Simulation summary

Compound  Space group  Case  Theory  Remark  Result  experiment
zinc blende germanium carbide  -  +2% biaxial strain in the (001) plane  PET-OMat-S (machine-learned potential)  -  strain energy 9.535 meV per atom; mean biaxial stress (tension positive) 6.131 GPa  -
MgZnO2  No. 156  -  GW (G₀W₀@PBE)  -  computed energy band gap 3.09 eV  Mg0.5Zn0.5O (alloy): band gap 4.5 eV (film)
GeSn2N4  No. 11  -  mBJ  -  average electron effective mass 0.22 mₑ  -
wurtzite SiGe  P63mc  +1.2% biaxial strain in the (0001) plane  DFT-LDA  without LO-TO splitting  top zone-centre optical mode 409 cm^-1  Si0.5Ge0.5 (diamond-type random alloy, Fd-3m): highest zone-centre phonon 490 cm⁻¹ (film, 300 K, Raman scattering)
Re4S2SeTe5  No. 156  -  DFT (r2SCAN)  doubtful: it includes the strain energy of another functional's geometry  ΔH_f 0.05 eV/atom  -
Cd2SSe  P3m1  on the lattice of Hg2SSe  PET-OMat-S (machine-learned potential)  -  Voigt–Reuss–Hill shear modulus 16.65 GPa; modulus of elasticity (Hill average) 44.04 GPa; C11 64.45 GPa; C12 32.88 GPa; C13 26.14 GPa; C33 72.85 GPa  -
LuPdIn  P-62m  -2% biaxial strain in the (0001) plane  r²SCAN+SOC  -  average DOS within approximately ±0.2 eV of the Fermi level 0.593 states/eV per atom  -
nickel monosilicide  No. 59  +3.6% biaxial strain in the (010) plane  SevenNet-0 (machine-learned potential)  doubtful: it relaxed to a cell whose proportions differ from the given one's by over 8%  strain energy 10.35 meV per atom; mean biaxial stress (tension positive) 4.389 GPa  -